Computed values

## Ti6NiAs2, slab cut parallel to the (10-10) plane, ~12 Å thick, indexed on the ordered crystal's axes
GGA-PBEsol results
cell length a: 3.317 angstrom
b-axis length: 6.892 angstrom
average nearest-neighbour interatomic distance: 2.512 angstrom
thickness between the outermost atoms: 10.35 angstrom

## LaZnAl2Si (space group I4mm, no. 107), Sr_La, 1-in-9 replacement
r²SCAN results
cell length a: 4.265 angstrom
unit-cell parameter c: 10.70 angstrom
average nearest-neighbor distance at the 16-coordinate dopant site: 3.352 angstrom
change in cell volume per atom: 0.305 %

## Fr3FeF6 (space group Fm-3m, no. 225), Mn_Fe, 1-in-4 replacement
r²SCAN results
cell length a: 9.626 angstrom
average nearest-neighbor distance at the 6-coordinate dopant site: 1.941 angstrom
change in cell volume per atom: -0.276 %

## Nb3Rh (space group Pm-3n), Pb substituting for Rh, 1 in 8
r²SCAN results
cell length a: 5.173 angstrom
average nearest-neighbor distance at the 12-coordinate dopant site: 2.952 angstrom
change in cell volume per atom: 1.434 %

## MnNiCu2 (space group I4/mmm, no. 139), Fe_Mn, 1-in-9 replacement
r²SCAN results
cell length a: 3.537 angstrom
unit-cell parameter c: 7.515 angstrom
average nearest-neighbor distance at the 12-coordinate dopant site: 2.533 angstrom
change in cell volume per atom: -0.410 %

## Sb4SeTe5 (space group P2/m)
r2SCAN+D3(BJ) results
cell length a: 7.327 angstrom
b-axis length: 4.234 angstrom
unit-cell parameter c: 10.54 angstrom
theoretical density: 6.278 g/cc
average nearest-neighbour interatomic distance: 2.997 angstrom
β angle of the conventional unit cell: 103.2 degrees

## ZrInSeS (space group R3m, no. 160)
GGA-PBEsol results
cell length a: 3.588 angstrom
unit-cell parameter c: 24.33 angstrom

## Pt4ZnAl3 (space group I4/mmm)
r²SCAN results
cell length a: 4.011 angstrom
unit-cell parameter c: 14.21 angstrom
theoretical density: 13.46 g/cc
average nearest-neighbour interatomic distance: 2.653 angstrom
shortest interatomic distance: 2.635 angstrom

## PtNi5Ga2 (space group I4/mmm)
r²SCAN results
cell length a: 5.103 angstrom
unit-cell parameter c: 7.291 angstrom

## Al (space group I4/mmm), Ir substituting for Al, 1.56% Ir
GGA-PBEsol results
cell length a: 2.826 angstrom
unit-cell parameter c: 4.012 angstrom
average nearest-neighbor distance at the 12-coordinate dopant site: 2.762 angstrom
change in cell volume per atom: -0.940 %

## CsAgCl3 (space group I4/mmm, no. 139), Rb_Cs, 1-in-6 replacement
r²SCAN results
cell length a: 7.238 angstrom
unit-cell parameter c: 10.51 angstrom
change in cell volume per atom: -0.761 %

## La5Ti2O12 (space group C2/m, no. 12)
r²SCAN results
cell length a: 12.85 angstrom
b-axis length: 6.072 angstrom
unit-cell parameter c: 7.732 angstrom

## Mg3PdAl3Ge2 (space group P-62m)
r²SCAN results
cell length a: 6.731 angstrom
unit-cell parameter c: 4.020 angstrom
theoretical density: 4.270 g/cc
average nearest-neighbour interatomic distance: 2.637 angstrom
average distance from Ge to its 9 nearest neighbors: 2.779 angstrom

## Sc2ZrO (space group Cmmm, no. 65)
r²SCAN results
cell length a: 4.844 angstrom
b-axis length: 9.113 angstrom
unit-cell parameter c: 3.189 angstrom

## Cu3AsSSe3 (space group Cm, no. 8), Ge_As, 1-in-4 replacement
r²SCAN results
cell length a: 7.715 angstrom
b-axis length: 7.773 angstrom
unit-cell parameter c: 6.664 angstrom
average nearest-neighbor distance at the 4-coordinate dopant site: 2.367 angstrom
change in cell volume per atom: -0.467 %

## Ca4MgIn3 (space group R-3m, no. 166), Ga_In (14-fold site), 1-in-12 replacement
r²SCAN results
cell length a: 5.433 angstrom
unit-cell parameter c: 26.71 angstrom
average nearest-neighbor distance at the 14-coordinate dopant site: 3.532 angstrom
change in cell volume per atom: -0.970 %

## Sc2Pt8As (space group P4/mmm, no. 123), Ge_As, 1-in-4 replacement
r²SCAN results
cell length a: 3.982 angstrom
unit-cell parameter c: 11.12 angstrom
average nearest-neighbor distance at the 8-coordinate dopant site: 2.530 angstrom
change in cell volume per atom: -0.096 %

## monoclinic Ga2S3 (space group Cc), Hf substituting for Ga (site 2 of 2), 1 in 12
r²SCAN results
cell length a: 11.45 angstrom
b-axis length: 6.517 angstrom
unit-cell parameter c: 7.065 angstrom
average nearest-neighbor distance at the 4-coordinate dopant site: 2.455 angstrom
change in cell volume per atom: 3.264 %

## Mo2AsS2 (space group P2_1/m, no. 11)
r²SCAN results
cell length a: 6.324 angstrom
b-axis length: 3.200 angstrom
unit-cell parameter c: 8.763 angstrom
theoretical density: 6.369 g/cc
average nearest-neighbour interatomic distance: 2.419 angstrom
β angle of the conventional unit cell: 103.3 degrees

## Ge8S3SeTe4 (space group Cm, no. 8), Sb_Ge (site 6 of 8), Sb doping level: 6.25%
GGA-PBEsol results
cell length a: 17.75 angstrom
b-axis length: 4.028 angstrom
unit-cell parameter c: 12.84 angstrom
average nearest-neighbor distance at the 3-coordinate dopant site: 2.752 angstrom
change in cell volume per atom: 0.455 %

## SrCu4Sn2 (space group I4/mcm, no. 140)
r²SCAN results
cell length a: 8.153 angstrom
unit-cell parameter c: 7.786 angstrom
theoretical density: 7.433 g/cc
average nearest-neighbour interatomic distance: 2.652 angstrom
shortest interatomic distance: 2.495 angstrom
lab value: a = 8.176, c = 7.799 Å (single crystal, diffraction)

## Ti5Cu3Al2 (space group P3m1)
r²SCAN results
cell length a: 2.842 angstrom
unit-cell parameter c: 21.78 angstrom

## Ga4P3As (space group I-42m, no. 121), Zn_Ga, Zn doping level: 6.25%
r²SCAN results
cell length a: 5.485 angstrom
unit-cell parameter c: 11.06 angstrom
average nearest-neighbor distance at the 4-coordinate dopant site: 2.374 angstrom
change in cell volume per atom: -0.221 %

## tetragonal SiS2 (space group I-42d)
r²SCAN results
cell length a: 5.556 angstrom
unit-cell parameter c: 8.693 angstrom
lab value: a = 5.42, c = 8.718 Å (diffraction)

## MnCl2Br2 (space group P-1, no. 2), Re_Mn, 1-in-6 replacement
r2SCAN+rVV10 results
cell length a: 5.966 angstrom
b-axis length: 6.867 angstrom
unit-cell parameter c: 6.954 angstrom
average nearest-neighbor distance at the 6-coordinate dopant site: 2.397 angstrom
change in cell volume per atom: 0.910 %

## Ga7AlP8 (space group Pm)
r²SCAN results
cell length a: 6.339 angstrom
b-axis length: 7.696 angstrom
unit-cell parameter c: 6.657 angstrom

## TiMo3Si2C6 (space group P3m1, no. 156), B_C (site 5 of 6), 1-in-24 replacement
r²SCAN results
cell length a: 3.167 angstrom
unit-cell parameter c: 16.62 angstrom
average nearest-neighbor distance at the 4-coordinate dopant site: 2.093 angstrom
change in cell volume per atom: 0.352 %

## Hf2FePdCu2Al2 (space group Pmm2, no. 25)
r²SCAN results
cell length a: 4.376 angstrom
b-axis length: 4.378 angstrom
unit-cell parameter c: 6.270 angstrom

## Ti2Ir6B (space group Fm-3m, no. 225), Sc_Ti, 1-in-8 replacement
r²SCAN results
cell length a: 7.911 angstrom
average nearest-neighbor distance at the 12-coordinate dopant site: 2.839 angstrom
change in cell volume per atom: 0.506 %

## Ru7Rh2Ni (space group P3m1), Co substituting for Ru (site 5 of 7), 14.3% Co
GGA-PBEsol results
cell length a: 2.671 angstrom
unit-cell parameter c: 20.86 angstrom
average nearest-neighbor distance at the 12-coordinate dopant site: 2.600 angstrom
change in cell volume per atom: -1.864 %

## Ba2CuF6 (space group Cmce)
HSE results
cell length a: 15.93 angstrom
b-axis length: 5.844 angstrom
unit-cell parameter c: 5.983 angstrom
theoretical density: 5.393 g/cc
average nearest-neighbour interatomic distance: 2.218 angstrom
average distance from Cu to its 4 nearest neighbors: 1.913 angstrom
lab value: a = 15.792, b = 5.915, c = 5.814 Å (diffraction, on the paper's own axes)

## Sc5Au4In (space group P4/mmm, no. 123)
r²SCAN results
cell length a: 3.386 angstrom
unit-cell parameter c: 17.45 angstrom